First-principles data

cubic STO (Pm$\bar{3}$m, No. 221) (+1% axial strain in the [001] direction) was studied in vdW-DF, where its volume equals 12.6 Å³ per atom. Experiment gives unstrained SrTiO3 (Pm-3m) a volume of 11.91 Å³/atom (diffraction).

Sb (Pm-3m) was studied in LAK, where its volume equals 31.7 Å³ per atom. In the lab, it shows a volume of 31.55 Å³/atom (diffraction).

Within MACE-MPA-0 (machine-learned potential), ZrPdSn (F$\bar{4}$3m, No. 216) is found to have a volume of 21.8 Å³ per atom. As measured, it has a volume of 21.05 Å³/atom (diffraction).

TaNb$_{2}$C$_{3}$ (Immm, No. 71) (-1.5% axial strain in the [001] direction) was studied in rev-vdW-DF2, where its volume equals 11.1 Å³ per atom.

Cd$_{6}$S$_{3}$Se$_{2}$Te (Cm, No. 8) (-1.5% axial strain in the [001] direction) was studied in Stillinger-Weber (force field), where its volume equals 27.0 Å³ per atom.

Within GGA-PBEsol, IrNi$_{7}$Si$_{8}$ (Cm, No. 8) (under biaxial strain of +1% in the (001) plane) is found to have a volume of 12.3 Å³ per atom.

Within r²SCAN, Ba$_{2}$TiSnO$_{6}$ (P4/mmm, No. 123) (under biaxial strain of +2% in the (110) plane) is found to have a volume of 13.8 Å³ per atom.

C54 TiSi2 (Fddd) (+2% uniaxial strain along [001]) was studied in PET-OMat-S (machine-learned potential), where its volume equals 14.3 Å³ per atom. In the lab, unstrained TiSi2 (Fddd) shows a volume of 14.14 Å³/atom (diffraction).

Within GGA-PBE, ordered Hf$_{0.5}$Zr$_{0.5}$GeO$_{4}$ (Pmmm, No. 47) is found to have a volume of 11.5 Å³ per atom.

ScGa$_{3}$O$_{6}$ (P$\bar{3}$m1, No. 164) was studied in GGA-PBEsol, where its volume equals 10.6 Å³ per atom.

Within GGA-PBEsol, ordered Mg$_{0.5}$Zn$_{0.5}$S$_{0.5}$Se$_{0.5}$ (R3m, No. 160) is found to have a volume of 22.5 Å³ per atom.

ordered Al$_{2}$Se$_{1.5}$Te$_{1.5}$ (P2/m, No. 10) (under biaxial strain of -0.75% in the (001) plane) was studied in PBE+D3(BJ), where its volume equals 23.6 Å³ per atom.

AlTiBi2O6 (#87) (at 3 GPa) was studied in DFT-LDA, where its volume equals 10.9 Å³ per atom.

Within Stillinger-Weber (force field), 15R-ZnS (R3m) is found to have a volume of 19.7 Å³ per atom. As measured, it has a volume of 19.85 Å³/atom (15-layer polytype, diffraction).

Within PBE+U, PbNi$_{3}$Mn$_{4}$O$_{12}$ (R$\bar{3}$, No. 148) is found to have a volume of 10.3 Å³ per atom.

Within SevenNet-0 (machine-learned potential), Au$_{3}$Ag$_{2}$ (P$\bar{3}$m1, No. 164) is found to have a volume of 20.5 Å³ per atom.

Within GGA-PBEsol, YSc$_{2}$In$_{3}$N$_{6}$ (P3m1, No. 156) is found to have a volume of 12.4 Å³ per atom.

ordered Si$_{0.625}$Ge$_{0.375}$ (P$\bar{4}$3m, No. 215) (pressure: 2 GPa) was studied in PET-MAD-S 1.6 (machine-learned potential), where its volume equals 20.6 Å³ per atom.

Sn$_{4}$As$_{3}$ (R$\bar{3}$m, No. 166) was studied in PET-OMat-S (machine-learned potential), where its volume equals 26.3 Å³ per atom. As measured, Sn4As3 (R-3m) has a volume of 24.76 Å³/atom (diffraction).

Within MACE-MPA-0 (machine-learned potential), Ti$_{3}$Co$_{2}$Al$_{2}$ (C2/m, No. 12) (under biaxial strain of -1.5% in the (001) plane) is found to have a volume of 14.1 Å³ per atom.

half-Heusler TaFeSb (F-43m) was studied in SevenNet-l3i5 (machine-learned potential), where its volume equals 17.6 Å³ per atom.

Within MACE-MPA-0 (machine-learned potential), La$_{3}$BiO$_{4}$Cl$_{4}$ (I4mm, No. 107) is found to have a volume of 19.8 Å³ per atom.

Within GGA-PBEsol, ordered Ta$_{0.5}$Nb$_{0.5}$P (Imm2, No. 44) (ordered, space group Imm2, 33% unlike pairs) is found to have a volume of 15.5 Å³ per atom.

cubic perovskite LAO was studied in DFT-LDA, where its volume equals 10.5 Å³ per atom. In experiments on it, the volume is 11.08 Å³/atom (diffraction).

tetragonal PTO was studied in rev-vdW-DF2, where its volume equals 12.7 Å³ per atom. Measurements on PbTiO3 (P4mm) find a volume of 12.66 Å³/atom (90 K, diffraction).

Within PBE+D3(BJ), AuSbPF (P3m1, No. 156) is found to have a volume of 20.9 Å³ per atom.

Within PET-OMat-S (machine-learned potential), Ba$_{2}$RuTaO$_{6}$ (P4/mmm, No. 123) is found to have a volume of 13.8 Å³ per atom.

rock-salt HfN (Fm-3m) was studied in DFT-LDA, where its volume equals 11.2 Å³ per atom. In experiments on HfN (Fm-3m), the volume is 11.53 Å³/atom (diffraction).

Within PET-OMat-S (machine-learned potential), Fe$_{2}$PBr (R$\bar{3}$m, No. 166) (pressure: 3 GPa) is found to have a volume of 14.7 Å³ per atom.

Cd$_{3}$Ti (Fm$\bar{3}$m, No. 225) (pressure: 8 GPa) was studied in optB88-vdW, where its volume equals 18.2 Å³ per atom.

Within EAM (force field), Fe$_{3}$CoNi$_{8}$ (P2/m, No. 10) is found to have a volume of 11.1 Å³ per atom.

Within GGA-PBE, VN (P63mc) is found to have a volume of 10.8 Å³ per atom. When VN (Fm-3m) is measured, the volume is 8.82 Å³/atom (293 K, diffraction).